First-principles data

HSE gives KLiSSe$_{4}$ (I-4) a theoretical smallest direct gap of 1.814 eV. r²SCAN gives barium hexafluorostannate (R-3m) (on the lattice of BaIrF6) (remark: without LO-TO splitting) a highest zone-center phonon frequency of 596 cm⁻¹. r²SCAN gives BiInO3 (R3c) a density of 8.509 g/cm³, a mean distance to the nearest neighbour of 2.159 Å, a lattice constant a of 5.865 Å, a lattice constant c of 14.62 Å and a mean distance from the In site to its 6 nearest neighbours of 2.191 Å. r²SCAN predicts that thallium strontium bromide (TlSrBr$_{3}$) (R3c) has a density of 4.504 g/cm³, a mean distance to the nearest neighbour of 3.093 Å, a lattice constant a of 8.140 Å, a lattice constant c of 20.50 Å and a mean distance from Sr to its 6 nearest neighbours of 3.046 Å. r2SCAN+rVV10 gives ordered WOI$_{0.5}$Br$_{1.5}$ (P1) a volume of 22.4 Å³ per atom. rMS-RPBEl gives Ga$_{2}$InBAs$_{4}$ (Pm) (remark: doubtful: it includes the strain energy of another functional's geometry) a formation energy of -0.06 eV per atom. evGW0@r2SCAN gives NbRb$_{3}$SeTe$_{3}$ (R3m) ((0001) in-plane biaxial strain of -2.4%) a theoretical band gap of 2.83 eV. r²SCAN gives the Mo-Al compound MoAl (Cm) (at the lattice parameters of VAl) a density of states within about 0.2 eV of the Fermi level of 0.624 states/eV per atom, a Drude plasma energy (mean over directions) of 3.088 eV and a resistivity times mean free path, ρλ (mean over directions) of 16.11 10⁻¹⁶ Ω m². GW (G0W0 from HSE06) predicts that SrGe$_{2}$Br$_{6}$ (C2/m) has a theoretical band gap of 4.03 eV. PET-OMat-S (machine-learned potential) gives Zr4CN3 (I4/mmm) a volume of 12.4 Å³ per atom. r²SCAN predicts that the Ca-Pt-Au-Al compound Ca$_{2}$Pt$_{5}$AuAl$_{4}$ (Cmmm) has a formation energy of -1.03 eV per atom. r²SCAN predicts that MnRu2Bi (Immm) has a volume of 15.9 Å³ per atom. r2SCAN+D4 predicts that SrAu2O2 (I41/amd) has a theoretical band gap of 1.74 eV. PET-OMat-S (machine-learned potential) predicts that SnSi$_{6}$C (Pm) ((100) in-plane biaxial strain of -1.5%) (remark: without LO-TO splitting) has a highest zone-center phonon frequency of 722 cm⁻¹. GGA-PBEsol gives ScInS3 (P21/m) (remark: doubtful: it relaxed to a cell whose proportions differ from the given one's by over 8%; without LO-TO splitting) a highest zone-center phonon frequency of 350 cm⁻¹. r2SCAN+SOC gives the Li-Ru-Ga compound Li$_{2}$RuGa$_{3}$ (R-3m) a volume of 16.1 Å³ per atom. MACE-MPA-0 (machine-learned potential) gives thallium indium ruthenium hydride (TlInRuH$_{6}$) (P312) (remark: without LO-TO splitting) a highest zone-center phonon frequency of 1844 cm⁻¹. r²SCAN gives ordered In$_{0.25}$Al$_{0.75}$Sb$_{0.5}$P$_{0.5}$ (P3m1) (+0.5% [1-100] uniaxial strain) a volume of 26.2 Å³ per atom. r²SCAN gives the Nb-Ni-Al compound NbNi$_{2}$Al$_{3}$ (P4/mmm) a volume of 13.3 Å³ per atom. HSE gives the Hf-Li-Ni compound HfLiNi (I4mm) (remark: doubtful: it includes the strain energy of another functional's geometry) a formation energy of -0.04 eV per atom. HSE06+D3(BJ) predicts that Zr$_{2}$HfS$_{2}$Se$_{4}$ (P3m1) (P = 3 GPa) has a theoretical smallest direct gap of 1.465 eV. MS2 predicts that YSi$_{2}$Ge$_{2}$ (P-3m1) (remark: doubtful: it includes the strain energy of another functional's geometry) has a formation energy of -0.10 eV per atom. HISS predicts that barium zinc fluoride (Ba$_{2}$ZnF$_{6}$) (P-3m1) has a theoretical band gap of 9.44 eV. DFT-LDA predicts that ordered Cd$_{0.5}$Hg$_{0.5}$Te (P-4m2) (P = 8 GPa) has a volume of 29.4 Å³ per atom. GGA-PBEsol predicts that indium gallium aluminum nitride (InGa$_{2}$Al$_{3}$N$_{6}$) (P3m1) has a volume of 11.6 Å³ per atom. PET-MAD-S 1.6+D3(BJ) (machine-learned potential) predicts that In$_{3}$P$_{2}$Sb (Cm) has a shear modulus (Hill average) of 25.60 GPa, a Young's modulus (Hill average) of 66.86 GPa, a highest zone-centre vibration of the computed cell of 326.3 cm⁻¹, a Poisson's ratio (Hill average) of 0.306, a Vickers hardness (empirical estimate) of 3.865 GPa and a longitudinal speed of sound in a polycrystal of 4.199 km/s. HSE gives hexagonal FeGe (remark: without LO-TO splitting) a highest zone-center phonon frequency of 305 cm⁻¹. When FeGe (cubic B20, P213) is measured, the highest zone-centre phonon is 290 cm⁻¹ (single crystal, far-infrared reflectivity). N12 predicts that CaCuB (P-6m2) (remark: doubtful: it relaxed to a cell whose proportions differ from the given one's by over 8%) has an elastic Debye temperature of 311.3 K. DFT-LDA gives the Ta-Zn-Al compound Ta$_{2}$ZnAl (I4/mmm) a density of states within about 0.2 eV of the Fermi level of 0.482 states/eV per atom. HSE gives vanadium aluminum tin carbide (V$_{4}$AlSnC$_{2}$) (P-6m2) a density of states within about 0.2 eV of the Fermi level of 0.355 states/eV per atom. PBEsol on HSE06 bands with spin–orbit coupling predicts that beryllium zinc selenide (BeZnSe$_{2}$) (P-4m2) (remark: doubtful) has a hole mobility at 300 K (in the basal plane) of 137.7 cm²/(V s), a hole mobility at 300 K (along c) of 103.7 cm²/(V s), a hole mobility at 300 K (along the stress) of 103.7 cm²/(V s) and a hole mobility at 300 K (across the stress, on average) of 137.7 cm²/(V s). GGA-PBEsol gives γ-Ge3N4 (Fd-3m) (-1.5% uniaxial strain along [111]) a lowest optical phonon at the zone centre (negative if imaginary) of 148.9 cm⁻¹, a mean electronic relative permittivity of 6.847, a long-wavelength refractive index (mean over directions) of 2.617 and a birefringence (extraordinary less ordinary index) of -0.031. When unstrained Ge3N4 (Fd-3m) is measured, the refractive index is 2.4 (Brillouin scattering combined with laser ultrasonics).